DFT results

crystal, space group, system, functional, cell volume per atom [Å3/atom], expt.
Ga2SeS, P-6m2, -, r2SCAN+rVV10, 23.0, -
HfZrBr3Cl3, P31m, at 2 GPa, LDA, 24.0, -
InGaPAs, Cm, -, SevenNet-l3i5 (machine-learned potential), 25.0, -
MgSnTa2O8, Amm2, -1% biaxial strain in the (010) plane, PET-OMat-S (machine-learned potential), 13.9, -
LiCrO2, C2/m, -, PBE, 8.8, LiCrO2 (R-3m): volume 8.76 Å³/atom (diffraction)
h-scandium nitride, P63/mmc, -, PBEsol, 13.2, ScN (Fm-3m): volume 10.94 Å³/atom (diffraction)
Co3Ni3Sn4TeS3, Cm, -2.4% uniaxial strain along [010], PBEsol, 15.8, -
Cd2HgS2Se, P3m1, at 1 GPa, AM05, 25.8, -